DFT results

compound  space group  system  lab value  functional  remark  result
MgPbS2  C2/m  -  -  GGA-PBEsol  -  heat of formation -1.0 eV/atom
Cs2SnHgCl6  R-3  on the lattice of Cs2SnHgBr6  -  TASK  -  calculated smallest direct gap 1.933 eV
trigonal TiHf<sub>2</sub>S<sub>2</sub>Se<sub>4</sub>  P3m1  under biaxial strain of -1.5% in the (0001) plane  -  rev-vdW-DF2  -  electronic DOS in a window of about ±0.2 eV centered on the Fermi energy 0.146 states/eV per atom
rhombohedral V<sub>2</sub>AlC (vanadium aluminum carbide)  R-3m  -  -  r²SCAN  -  mean atomic volume 12 Å^3/atom
tetragonal Ru<sub>2</sub>BaGeAs  I4mm  -  -  GGA-PBEsol  without LO-TO splitting  ω<sub>max</sub>(Γ) 283 cm⁻¹
trigonal CsSbTeO<sub>6</sub>  P312  -  -  r²SCAN  -  static dielectric constant ε<sub>0</sub> 7
cubic ordered NaBr<sub>0.75</sub>Cl<sub>0.25</sub>  Pm-3m  -  -  SOGGA  -  mean atomic volume 25 Å^3/atom
M'-gadolinium tantalate  -  under biaxial strain of +1% in the (001) plane  unstrained GdTaO4 (P2/c): volume = 12.61 Å³/atom (diffraction)  PET-OMat-S (machine-learned potential)  -  mean atomic volume 13 Å^3/atom
monoclinic NiCo<sub>7</sub>Ti<sub>4</sub>  P2/m  under an applied pressure of 10 GPa  -  GGA-PBEsol  -  electronic DOS in a window of about ±0.4 eV centered on the Fermi energy 1.309 states/eV per atom
monoclinic GaAl<sub>3</sub>S<sub>4</sub>Te<sub>2</sub>  Cm  -  -  HSE  -  average electron effective mass 0.39 m_0
rhombohedral Ga<sub>3</sub>InAs<sub>2</sub>Sb<sub>2</sub>  R3m  under biaxial strain of +1.5% in the (11-20) plane  -  GGA-PBEsol  -  wavenumber of the lowest-lying optical phonon at the Brillouin zone centre (negative if imaginary) 31.18 cm⁻¹
Ti2Pt2GeSi  P-4m2  -  -  PBEsol on HSE06 bands with spin–orbit coupling  -  spherically averaged electron mobility μ<sub>n</sub> (300 K) 94.14 cm²/(V s); electron mobility (⊥ c, 300 K) 90.28 cm²/(V s); mobility of electrons parallel to the c axis at T = 300 K 101.9 cm²/(V s); electron mobility μ<sub>n</sub> (avg. in strained plane, T = 300 K) 90.28 cm²/(V s); out-of-plane component of the electron mobility μ<sub>n</sub> under in-plane strain (300 K) 101.9 cm²/(V s); isotropically averaged hole mobility (T = 300 K) 73.33 cm²/(V s)